Calculated properties

Task: estimate the GW (G0W0 from r²SCAN) result for CsLiZrF6 [P312] (+3% biaxial strain in the (0001) plane, other dimensions held).
Answer: calculated bandgap energy 10.72 eV

Q: What does PBEsol give for MnGa2Al6 [P-62m]?
A: The Hill shear modulus is 44.92 GPa, the Hill-averaged Young's modulus is 115.9 GPa, the single-crystal elastic constant C11 is 181.9 GPa, the single-crystal elastic constant C12 is 69.62 GPa, the single-crystal elastic constant C13 is 51.54 GPa and the single-crystal elastic constant C33 is 134.7 GPa.

Q: What does vdW-DF-C09 give for Al2HgNi3 [No. 123]?
A: The density of states N(E) averaged over approximately EF ± 0.2 eV is 0.471 states/eV per atom.

Task: estimate the PBEsol result for AgYTeSe [No. 10] (remark: doubtful: the gap is so narrow that the bands may be inverted).
Answer: harmonic mean of the directional hole effective masses 0.156 mₑ

Q: What does PBEsol give for indium fluoride [No. 167] (+1.5% biaxial strain in the (0001) plane, other dimensions held)?
A: The total energy per atom referenced to zero strain is -0.477 meV atom⁻¹ and the average in-plane stress (tensile positive) is 0.411 GPa.

Q: What does LDA give for Ti6ZnSn [P4/mmm] (-3% uniaxial strain along [001])?
A: The density of states N(E) averaged over approximately EF ± 0.4 eV is 1.371 states/eV per atom.

When unstrained CaTiO3 (orthorhombic perovskite, Pnma) is measured, the smallest direct gap is 3.5 eV (Gamma-Gamma, approximate).
Task: estimate the PBEsol result for tetragonal calcium titanate (+1.6% uniaxial strain along [100]).
Answer: calculated minimum direct energy gap 2.295 eV

Q: What does SevenNet-l3i5+D3(BJ) (machine-learned potential) give for C4F6 [R-3m] (+1% biaxial strain in the (0001) plane) (remark: without LO-TO splitting)?
A: The ω_max(Γ) is 2070 cm⁻¹.

Q: What does HSE06 give for GaBiCa2S5 [No. 36] (at 6 GPa)?
A: The calculated minimum direct energy gap is 2.770 eV.

Q: What does vdW-DF-C09 give for C6Br3I3 [C2/c]?
A: The calculated minimum direct energy gap is 1.188 eV.

Task: estimate the PBEsol result for ScRhGa [Pnma] (remark: without LO-TO splitting).
Answer: ω_max(Γ) 264 cm⁻¹

Q: What does r²SCAN give for Sn2CdMgSb4 [No. 82] (on the lattice of MgZnSn2Sb4)?
A: The calculated bandgap energy is 0.58 eV.

Q: What does HSE06+D3 give for MoH3F3 [No. 160] (at 8 GPa)?
A: The me* is 2.47 mₑ.

Q: What does r²SCAN give for Ru3Ni3GeSi5 [P4mm]?
A: The incompressibility is 200 GPa.

Q: What does optPBE-vdW give for ordered PtIn0.75Ga0.25 [No. 139]?
A: The E_f is -0.35 eV per atom.

Task: estimate the SOGGA result for NiPt6Ru [No. 123].
Answer: magnetic moment per atom 0.10 μ_B/atom

Task: estimate the r²SCAN result for SnNb4C3 [No. 194].
Answer: calculated bandgap energy 0.00 eV

Q: What does PBEsol give for Cu2NiMoO6 [R3] (on the lattice of Mn2NiMoO6)?
A: The mean nearest-neighbour (NN) spacing is 1.909 Å and the average nearest-neighbor distance at the 6-coordinate Cu site is 2.037 Å.

Task: estimate the HSE12 result for BeHgZn3Se5 [C2] (Imm2 order with 40% unlike pairs).
Answer: calculated bandgap energy 2.11 eV

Task: estimate the r²SCAN+D3(BJ) result for Bi2SrO4 [No. 12] (at 3 GPa).
Answer: volume per atom 16.6 Å3/atom

Task: estimate the r²SCAN+SOC result for MgMnNb6 [No. 200] (-2.4% uniaxial strain along [111]) (remark: doubtful: the average over energy may be far from the value at the Fermi level itself, and can even change the other way).
Answer: density of states N(E) averaged over approximately EF ± 0.2 eV 0.703 states/eV per atom

Q: What does vdW-DF2 give for Ca2AlNbO6 [Fm-3m]?
A: The harmonic mean of the directional hole effective masses is 1.220 mₑ, the Hill shear modulus is 95.88 GPa, the Hill-averaged Young's modulus is 241.2 GPa, the single-crystal elastic constant C11 is 288.2 GPa and the single-crystal elastic constant C12 is 105.0 GPa.

As measured, Cd0.5Hg0.5O (C2/m) has a volume of 15.04 Å³/atom (diffraction).
Task: estimate the PBEsol result for ordered Cd0.5Hg0.5O [No. 129].
Answer: volume per atom 13.5 Å3/atom

Task: estimate the r²SCAN+D3(BJ) result for C14H4S12 [P21] (-2.4% uniaxial strain along [100], other dimensions held) (remark: doubtful: the cell isn't fully relaxed).
Answer: total energy per atom referenced to zero strain 0.784 meV atom⁻¹ and uniaxial stress (tension positive) -0.699 GPa